Calculations on CoBr2 (P-3m1) (spins ferromagnetic) with LDA (VWN) yield a highest spin moment of any atom of 2.392 μ_B. In experiments on CoBr2 (hexagonal, P-3m1), the ordered moment is 2.8 μB (for Co, neutron diffraction).
Calculations on tetragonal SnSi2 (I4_1/amd) with DFT (r2SCAN) yield a mean atomic volume of 19.9 A^3/atom.
With rev-vdW-DF2, we obtain for tetragonal CdSn3O4 (P4mm) a directionally averaged hole effective mass (harmonic mean) of 0.908 mₑ.
Calculations on hexagonal HfZr5N6 (P-6m2) with DFT-PBE yield a near-Fermi-level density of states (DOS, window half-width ≈ 0.4 eV) of 0.264 states/eV per atom.
With DFT-PBEsol, we obtain for monoclinic PdNiGeSi (Pm) (+1.5% equibiaxial strain in (001)) a longest Ni bond length in the first coordination shell of 2.919 Å and an out-of-plane strain ε⊥ for the (001) orientation of -1.585 %.
With DFT-PBE, we obtain for orthorhombic Pt3Cd3In2 (Pmm2) (-0.5% axial strain in the [010] direction) a unit cell dimension a of 4.852 Å, a lattice parameter b of 6.104 Å, a unit-cell parameter c of 5.112 Å, a ρ_calc of 12.64 g cm⁻³, an average nearest-neighbor distance of 2.856 Å and a shortest Cd–neighbor distance in the first coordination shell of 2.878 Å.
With DFT-PBEsol, we obtain for tetragonal Sr2HfMnO6 (P4/mmm) (+1.2% equibiaxial strain in (001)) (remark: not the ground state) a highest spin moment of any atom of 2.710 μ_B, an energy difference ΔE with respect to the unstrained lattice of 4.019 meV per atom and an avg. in-plane stress (+ = tension) of 4.353 GPa.
Calculations on trigonal GaAlP2 (P3m1) (at a pressure of 6 GPa) with GFN1-xTB (tight binding) (remark: without LO-TO splitting) yield a highest Γ-point phonon frequency of 444 1/cm.
Calculations on rhombohedral Ru2CoNi2Si10 (R3m) with DFT (LDA) (remark: doubtful: it includes the strain energy of another functional's geometry) yield an E_f of -0.45 eV atom⁻¹.
Calculations on monoclinic Ti2NbAl9 (C2/m) with DFT (r2SCAN) yield a mean atomic volume of 15.7 A^3/atom.
Calculations on rhombohedral NaBiTiSnO6 (R3) (-3% axial strain in the [11-20] direction) with DFT-PBEsol yield a me* of 0.75 mₑ.
With DFT-PBEsol, we obtain for BaPbSn2O6 (P4/mmm) a wavenumber of the lowest-lying optical phonon at the Brillouin zone centre (negative if imaginary) of -83.12 1/cm, an average high-frequency dielectric constant of 5.466 and an isotropically averaged refractive index n(λ → ∞) of 2.338.
With SevenNet-l3i5 (machine-learned potential), we obtain for hexagonal Sc4CdSnC2 (P-6m2) a wavenumber of the lowest-lying optical phonon at the Brillouin zone centre (negative if imaginary) of 52.14 1/cm.
Calculations on orthorhombic TiGe2O6 (C222) with PET-OMat-S (machine-learned potential) yield a mean atomic volume of 18.1 A^3/atom.
With DFT-PBE, we obtain for a sheet of GeSe (remark: without LO-TO splitting) a highest Γ-point phonon frequency of 237 1/cm.
With LDA (VWN), we obtain for D023 hafnium trialuminide (I4/mmm) a near-Fermi-level density of states (DOS, window half-width ≈ 0.2 eV) of 0.289 states/eV per atom.
With DFT-PBE, we obtain for monoclinic scandium aluminate (C2/m) (-2.25% equibiaxial strain in (001)) a mean atomic volume of 10.3 A^3/atom. As measured, unstrained ScAlO3 (Pnma) has a volume of 9.30 Å³/atom (293 K, diffraction).
Calculations on tetragonal CoNi4Si10 (I4/mmm) (biaxially strained by +2% in the (001) plane, cell otherwise fixed) with DFT-PBE yield a computed band gap of 0.00 eV.
Calculations on trigonal PbAs2O6 (P-31m) (at a pressure of 10 GPa) with DFT-PBEsol yield a mean atomic volume of 11.8 A^3/atom.
With DFT (r2SCAN), we obtain for monoclinic InB5P6 (Cm) an E_f of -0.15 eV atom⁻¹.
With DFT-PBEsol, we obtain for tetragonal thallium metaphosphate (P-42_1c) a directionally averaged hole effective mass (harmonic mean) of 1.276 mₑ.
Calculations on trigonal In2Al4NSb5 (P3m1) with DFT (LDA) yield a near-Fermi-level density of states (DOS, window half-width ≈ 0.4 eV) of 0.138 states/eV per atom.
With PET-OMat-S (machine-learned potential), we obtain for orthorhombic Ni3Ag3Sn2 (Amm2) (-1% equibiaxial strain in (001)) a mean atomic volume of 16.0 A^3/atom.
With DFT-PBEsol, we obtain for L11 NiCu (R-3m) a ρ_calc of 9.423 g cm⁻³, an average nearest-neighbor distance of 2.472 Å, a unit cell dimension a of 2.472 Å, a unit-cell parameter c of 12.21 Å and a ⟨dNN⟩ (Ni site, 12-fold coordination) of 2.479 Å.